{"compound": "RuTiK2F6", "space_group": "Fm-3m, No. 225", "method": "SevenNet-0 (machine-learned potential)", "remark": "without LO-TO splitting", "top zone-centre optical mode [cm-1]": 427}
{"compound": "La2CrMoO8", "space_group": "C2", "system": "+3% uniaxial strain along [001], other dimensions held", "method": "DFT-r2SCAN", "net magnetic moment μ [μ_B/atom]": 0.17}
{"compound": "GaAl2In3Sb6", "space_group": "P31m, No. 157", "system": "+0.75% biaxial strain in the (0001) plane", "method": "DFT (LDA)", "strain energy per atom [meV atom⁻¹]": 1.195, "avg. in-plane stress (+ = tension) [GPa]": 0.811}
{"compound": "Ca3BAsO3", "space_group": "P63/mmc, No. 194", "method": "DFT-r2SCAN", "average electron effective mass [m₀]": 0.29}
{"compound": "Zn2SbBr", "space_group": "P-4m2, No. 115", "method": "PET-OMAD-S (machine-learned potential)", "elastic tensor component C44 [GPa]": 20.77, "ν (Hill average)": 0.275, "isotropic aggregate VP [km/s]": 3.351, "speed of sound (shear waves, polycrystal) [km/s]": 1.867, "Debye temperature (elastic) [K]": 205.4}
{"compound": "Sr2Cr3As2O2", "space_group": "I-4m2", "system": "at 4 GPa", "method": "DFT-PBEsol", "net magnetic moment μ [μ_B/atom]": 0.35}
{"compound": "AlGaZn3S6", "space_group": "R3m, No. 160", "method": "HSE06+D3(BJ)", "calculated Eg^dir [eV]": 0.832}
{"compound": "In2AlAsSb2", "space_group": "P3m1", "method": "r2SCAN+D3(BJ)", "remark": "doubtful: it includes the strain energy of another functional's geometry", "formation energy [eV/atom]": -0.27}
{"compound": "MoP", "space_group": "I41md, No. 109", "expt.": "MoP (P-6m2): highest zone-centre phonon 409 cm⁻¹ (single crystal, Raman at room temperature)", "method": "PET-OMat-S (machine-learned potential)", "remark": "without LO-TO splitting", "top zone-centre optical mode [cm-1]": 423}
{"compound": "AgPdSrBa", "space_group": "Amm2, No. 38", "system": "-2% biaxial strain in the (001) plane", "method": "PET-OMat-S (machine-learned potential)", "remark": "without LO-TO splitting", "top zone-centre optical mode [cm-1]": 118}
{"compound": "PdSeO3", "space_group": "P21/m, No. 11", "system": "-1.6% biaxial strain in the (001) plane", "method": "rVV10", "remark": "without LO-TO splitting", "top zone-centre optical mode [cm-1]": 701}
{"compound": "NaHHfF6", "space_group": "P1, No. 1", "method": "DFT-PBEsol", "average electron effective mass [m₀]": 0.61}
{"compound": "Al2YSc2N5", "space_group": "R3m, No. 160", "method": "DFT-r2SCAN", "wavenumber of the lowest-lying optical phonon at the Brillouin zone centre (negative if imaginary) [cm-1]": 113.2, "average electronic part of the relative permittivity": 8.122, "long-wavelength refractive index n∞ averaged over polarisation directions": 2.850}
{"compound": "Nb3VZn2C2", "space_group": "P3m1", "method": "DFT-PBEsol", "compression modulus [GPa]": 172}
{"compound": "NiCo4", "space_group": "I4/m, No. 87", "method": "TM", "remark": "doubtful: it includes the strain energy of another functional's geometry", "formation energy [eV/atom]": 0.01}
{"compound": "GeSi5N8", "space_group": "F-43m", "system": "at 2 GPa", "method": "DD-r2SCANH", "calculated Eg^dir [eV]": 5.538}